Calculated properties

We ran r2SCAN on Pd7In (I4/mmm) (at 7.5 GPa) and found that its cell volume per atom is 15 Å3/atom.
When Pb2ZrSnO6 (Pmm2) (+2% biaxial strain in the (001) plane) is calculated with SevenNet-l3i5+D3(BJ) (machine-learned potential), the cell volume per atom is 15 Å3/atom.
When Fe<sub>2</sub>CoPd<sub>3</sub>Ni<sub>2</sub> (R3m) is calculated with PET-OMat-S (machine-learned potential), the cell volume per atom is 13 Å3/atom.
When NiPt<sub>3</sub>Se<sub>4</sub> (Fmmm) is calculated with r2SCAN, the cell volume per atom is 21 Å3/atom.
When Sn<sub>3</sub>Se<sub>4</sub> (C2/m) (external pressure of 4.5 GPa) is calculated with TM, the cell volume per atom is 25 Å3/atom.
We ran GFN1-xTB (tight binding) on Ge<sub>8</sub>SiC<sub>7</sub> (P3m1) (biaxially strained by +0.8% in the (0001) plane) (remark: doubtful: it relaxed to a cell whose proportions differ from the given one's by over 8%) and found that its cell volume per atom is 14 Å3/atom.
We ran r2SCAN on Pd<sub>2</sub>Al<sub>3</sub> (P6<sub>3</sub>/mmc) and found that its cell volume per atom is 17 Å3/atom.
Measurements on Cs2PoI6 (Fm-3m) find a volume of 45.52 Å³/atom (diffraction). When Cs<sub>2</sub>PoI<sub>6</sub> (Fm-3m) is calculated with r2SCAN, the cell volume per atom is 48 Å3/atom.
When W2RuPt2Si4 (P3m1) is calculated with r2SCAN, the cell volume per atom is 16 Å3/atom.
We ran Stillinger-Weber (force field) on Cd<sub>5</sub>Zn<sub>2</sub>S<sub>6</sub>Se (R3m) (-1% strain applied along the [0001] axis) and found that its cell volume per atom is 24 Å3/atom.
When Nb<sub>2</sub>VN<sub>3</sub> (Cm) is calculated with PBEsol, the cell volume per atom is 10 Å3/atom.
We ran SevenNet-l3i5 (machine-learned potential) on V<sub>3</sub>Mo<sub>5</sub> (Im-3m) and found that its cell volume per atom is 15 Å3/atom.
We ran HSE06 on TaCu (Cmcm) and found that its cell volume per atom is 15 Å3/atom.
We ran LDA on Ni<sub>5</sub>GaP (P4/mmm) and found that its cell volume per atom is 11 Å3/atom.
When CdZnSSe (P63mc) (-2% biaxial strain in the (10-10) plane) is calculated with Stillinger-Weber (force field), the cell volume per atom is 23 Å3/atom.
We ran HSE06 on Ti<sub>2</sub>Nb<sub>2</sub>Cr<sub>6</sub>CoNi (P2/m) and found that its cell volume per atom is 13 Å3/atom.
We ran CHGNet 0.3.0 (machine-learned potential) on CoMn<sub>2</sub>NbO<sub>6</sub> (P1) and found that its cell volume per atom is 12 Å3/atom.
We ran HSE06 on Sc<sub>3</sub>PtGaAl<sub>2</sub>SnGe (Ima2) and found that its cell volume per atom is 18 Å3/atom.
We ran rev-vdW-DF2 on HfZr<sub>2</sub>MoTe<sub>8</sub> (C2/m) and found that its cell volume per atom is 28 Å3/atom.
When Co<sub>2</sub>NiAl<sub>5</sub> (I4mm) (-1.2% strain applied along the [100] axis) is calculated with r2SCAN, the cell volume per atom is 12 Å3/atom.
Measurements on unstrained NiTi (P21/m) find a volume of 13.69 Å³/atom (diffraction). We ran PET-OMat-S (machine-learned potential) on NiTi (P31m) (+2% strain applied along the [0001] axis) and found that its cell volume per atom is 14 Å3/atom.
When In<sub>3</sub>GaBSb<sub>5</sub> (R3m) (-3% strain applied along the [0001] axis) is calculated with PBEsol, the cell volume per atom is 30 Å3/atom.
We ran r2SCAN+D3(BJ)-ATM on CBr3F3Ge (C2/m) and found that its cell volume per atom is 25 Å3/atom.
When KPH (P1) (+3% strain applied along the [100] axis) is calculated with r2SCAN, the cell volume per atom is 26 Å3/atom.